Calculations on the Ta4Al5 (110) surface in I4/mmm, #139 (12.5 Å thin film) with r2SCAN yield a work function of 4.5 eV.

With r2SCAN, we obtain for MnCu2Ni in P4/mmm, #123 a net magnetic moment μ of 1.2 Bohr magnetons per atom.

Calculations on FrCuO in Cmcm, #63 with HSE06 yield a calculated Eg^dir of 2.089 eV and a directionally averaged hole effective mass (harmonic mean) of 0.946 m0.

With r2SCAN, we obtain for HfAlC2 in P4/mmm, #123 a heat of formation of -0.2 eV/atom.

With MS-PBEl, we obtain for the La5FeAg2 (010) surface in Pbam, #55 (12.2 Å thin film) a calculated band-gap energy of 0.0 eV.

Calculations on a neutral Ge-on-Si antisite (site 3 of 4) in Si4GeSn3 in P3m1, #156 (32 atoms per supercell) with r2SCAN yield an electronic density of states near the Fermi level (within about 0.4 eV) of 0.036 states/eV per atom.

With PBEsol+DMFT, we obtain for NiSbTe in P213 a long-time d-shell moment in the paramagnet (maximum over sites) of 0.088 μB, a largest unscreened (instantaneous) d-shell local moment of 0.995 μB and a m*/m_band of 1.215.

Calculations on a (100) film of CaSn4Se6 (about 9 Å thick (on the ordered crystal's own axes), with Te for the outermost Se) with BEEF-vdW yield a work function of 5.1 eV.

Calculations on a neutral Ga-on-Mn antisite in TaMn4Ga in F-43m, #216 (24 atoms per supercell) with LDA yield an electronic density of states near the Fermi level (within about 0.4 eV) of 1.222 states/eV per atom, a spin polarization near EF of 13.88 %, a total spin magnetic moment of the cell of 5.735 μB and a largest atomic spin magnetic moment of 0.551 μB.

With PET-OMAD-S+D3(BJ) (machine-learned potential), we obtain for a neutral Te monovacancy (site 2 of 3) in a sheet of Sb6STe8 (30-atom supercell, referenced to the pure elements) an E_f of 1.6 eV.

Calculations on P on the Ge site (site 2 of 7) in Sn3Ge7Si6 in Cm, #8 (on 1 of 14 sublattice sites) with HISS (remark: doubtful) yield an electronic density of states near the Fermi level (within about 0.4 eV) of 0.136 states/eV per atom.

Calculations on BaPb2SrO4 in Cmmm with LDA (remark: doubtful: the cell and its end members may not have kept one structure) yield an alloy formation enthalpy from the Cmmm parent compounds Ba3SrO4 and Pb3SrO4 of -33.59 meV atom⁻¹.

With PBEsol, we obtain for Y2Sc4Sn3O2 in I4/mmm, #139 a lowest q = 0 optical phonon frequency ν_opt (minus sign if imaginary) of 60.30 1/cm.

Calculations on the (110) surface of CrTi2Te4 in C2/m (7.2 Å film) with PBEsol yield a net magnetic moment μ of 0.5 Bohr magnetons per atom.

With LDA, we obtain for a sheet of PtTe2 in C2/m (2 layers) a work function of 4.7 eV. In experiments on PtTe2 (1T, P-3m1), the work function is 4.65 eV (single crystal, (001) face, ultraviolet photoelectron spectroscopy).

With LDA, we obtain for Ca on the Cd site in cadmium indate in I41/amd, #141 (on 1 of 4 sublattice sites) (remark: doubtful: it includes the strain energy of another functional's geometry) a ΔE_sub of -4.2 eV.